Computed values

Calculations on the (001) surface of Ag3Al in C2/c (4.7 Å film) with mBEEF yield a calculated bandgap energy of 0.00 eV.

Calculations on a SrMg2Y(110) slab in P4/mmm (slab thickness = 11.1 Å) with HSE06 yield a calculated bandgap energy of 0.00 eV.

With MS1, we obtain for a free-standing 2D crystal of Zr2SeTe3 in Pm (1-layer slab) a calculated bandgap energy of 0.00 eV.

With HSE06, we obtain for a RuCo2Ag(11-20) slab in P3m1 (slab thickness = 6.6 Å) a calculated bandgap energy of 0.00 eV.

Calculations on the (001) surface of ScHfAg in Pnma (12.0 Å film) with r2SCAN yield a calculated bandgap energy of 0.00 eV.

Calculations on a Cs2TlAs(010) slab in P2_1/m (slab thickness = 5.0 Å) with HSE12s yield a calculated bandgap energy of 0.80 eV.

Calculations on Hf2ZrSiC4 in P3m1 with HSE12s yield a calculated bandgap energy of 1.77 eV.

Experimentally, bulk In2S3 (beta, tetragonal, I41/amd) has a band gap of 2.0 eV (single crystal, optical absorption). With HSE06+D3(BJ), we obtain for a free-standing 2D crystal of In2S3 (indium sulphide) in Pbam (1-layer slab) a calculated bandgap energy of 2.97 eV.

With N12-SX, we obtain for the (11-20) surface of CdAl4As4Se in R3m (6.1 Å film) a calculated bandgap energy of 1.00 eV.

Calculations on a free-standing 2D crystal of NbMoS2Se2 in C2/m (thickness of 2 layers) with HSE06+D3(BJ) yield a calculated bandgap energy of 0.00 eV.

With HISS, we obtain for HfTiMo2N4 in C2/m a calculated bandgap energy of 0.00 eV.

Calculations on the (10-10) surface of Rb2NaRhCl6 in P-3m1 (12.0 Å film) with HSE06 yield a calculated bandgap energy of 3.66 eV.

Calculations on In4Al4N2AsP5 in Imm2 with r2SCAN yield a calculated bandgap energy of 0.00 eV.

Calculations on a (11-20) film of BaPdAgZn (about 9 Å thick, with Mg for the outermost Ag) with HSE06 yield a calculated bandgap energy of 0.00 eV.

Calculations on HfTiVSe6 in Cm with HISS yield a calculated bandgap energy of 0.00 eV.

Calculations on a Ba2Au(100) slab in I4/mcm (slab thickness = 15.7 Å) with HSEsol yield a calculated bandgap energy of 0.00 eV.

Experiment gives bulk CeNi2Si2 (I4/mmm) a band gap of 0 eV (a metal, no gap). Calculations on the (100) surface of CeNi2Si2 in I4/mmm (8.0 Å film) with PBEsol yield a calculated bandgap energy of 0.00 eV.

Calculations on Mg2Rh2Zn in P4/mbm with HSE06 yield a calculated bandgap energy of 0.00 eV.

Calculations on an AgSnMnTe3(010) slab in P2_1/m (slab thickness = 8.1 Å) with HISS yield a calculated bandgap energy of 0.00 eV.

With optB88-vdW, we obtain for a La2Pt2SbP(11-20) slab in P3m1 (slab thickness = 8.8 Å) (remark: doubtful: the gap is so narrow that the bands may be crossed or inverted) a calculated bandgap energy of 0.11 eV.

Calculations on CdZrF6 in Fm-3m with WC yield a calculated bandgap energy of 6.16 eV.

Experiment gives ZrSe2 (P-3m1) a band gap of 1.1 eV (film, doped, 1 layer, 300 K, ARPES). With r²SCAN+rVV10, we obtain for a free-standing 2D crystal of ZrSe2 (zirconium(IV) selenide) in P6_3mc (thickness of 4 layers) a calculated bandgap energy of 0.64 eV.

Calculations on the (010) surface of Pd4Te in Fdd2 (13.2 Å film) with TM yield a calculated bandgap energy of 0.00 eV.

In the lab, bulk ScVO4 (I41/amd) shows an optical gap of 3.49 eV (77 K, lowest band of the luminescence excitation spectrum). With HISS, we obtain for the (001) surface of scheelite-type ScVO4 in I41/a (13.2 Å film) a calculated bandgap energy of 4.84 eV.